Calculated properties

| compound | space group | case | method | calculated bandgap energy [eV] | experiment |
|---|---|---|---|---|---|
| TaP₄ | C2/c | - | DFT-HSE06 | 0.00 | - |
| wurtzite MgSe | P6₃mc | - | GW (G0W0 from r2SCAN) | 4.32 | MgSe (zinc blende, F-43m): band gap 4.05 eV (300 K) |
| AlRhF6 | R-3 | - | DD-RSH-CAM | 8.04 | - |
| ordered Mg₀.₄Cd₀.₆S₀.₄Te₀.₆ | Imm2 | - | DFT-r2SCAN | 1.35 | - |
| Ca2Cd3Se4Te | Cm | +0.75% uniaxial strain along [100] | DFT-PBEsol | 0.60 | - |
| ZnSnP₂ | P-4m2 | -0.8% biaxial strain in the (001) plane | v2-sregTM | 0.81 | ZnSnP2 (chalcopyrite, I-42d): band gap 1.45 eV (300 K, direct, undoped) |
| ordered SnS₀.₂Se₀.₆Te₀.₂ | R3m | +0.75% uniaxial strain along [0001] | DFT-HSE06 | 0.34 | - |
| La₃In₂ | Immm | - | HSEsol+SOC | 0.00 | - |
| Sn₃S₃Se₂Te | P3m1 | - | vdW-DF3-opt2 | 0.00 | - |
| MoPbO₄ | P2₁3 | - | DFT-HSE06 | 5.36 | - |
| Sc₃In₂Al₂N₇ | R-3m | -1% biaxial strain in the (0001) plane | DFT-r2SCAN | 0.98 | - |
| CuAu₂AsTe₄ | I-42m | - | TM | 0.00 | - |
| Cu2HgSiSe4 | I-42m | - | GW (G0W0 from r2SCAN) | 0.43 | - |
| Ba₃Sc₄O₉ | R-3m | on the lattice of Ba3Lu4O9 | TASK | 4.52 | - |
| In3P2As | Cm | - | DFT-HSE06 | 0.97 | - |
| SnSb₂Te₄ | R-3m | -1.2% biaxial strain in the (0001) plane | BEEF-vdW | 0.47 | - |
| La₆Sb₃Se₂S | C2/m | - | HSE03 | 0.00 | - |
| KGaSiS4 | I-4 | - | DFT-HSE06 | 4.32 | - |
| YMn2Al2C | P4/mmm | - | DFT-PBEsol | 0.00 | - |
| eta-AuSn4 | Ccce | +0.8% uniaxial strain along [001] | DFT-HSE06 | 0.00 | - |
| CdTiSeO6 | P312 | - | B1WC | 3.01 | - |
| Hf₃In | Fmmm | - | HISS | 0.00 | - |
| Sc₃CoIrSn | I4/mmm | - | DFT (LDA) | 0.00 | - |
| ScNbO₄ | C2/m | on the lattice of AlNbO4 | EV93 | 3.74 | unstrained ScNbO4 (monoclinic wolframite-type, P2/c): band gap 4.8 eV (powder, UV-vis diffuse reflectance) |
| MgNi2B2 | I4/mmm | - | HISS+SOC | 0.00 | - |
| half-Heusler TaRuSb | - | +3.6% uniaxial strain along [001] | TASK | 0.97 | - |
| MoNb₂TaC₄ | Pmmm | - | DFT-HSE06 | 0.00 | - |
| α-Zr | P63/mmc | - | BLYP | 0.00 | band gap 0 eV (a metal, no gap) |
| RbLi₂YCl₆ | R-3 | at 6 GPa | r2SCAN+D3(BJ)-ATM | 5.67 | - |
| CdSe | I4/m | - | CAM-B3LYP | 3.99 | CdSe (hexagonal, point group 6mm): band gap 1.75 eV (single crystal, 298 K, direct) |
| NiY₂SiO₆ | R-3 | - | DFT-PBEsol | 1.44 | - |
| BaSr2Sb2 | P-3m1 | - | GLLB-SC | 2.54 | - |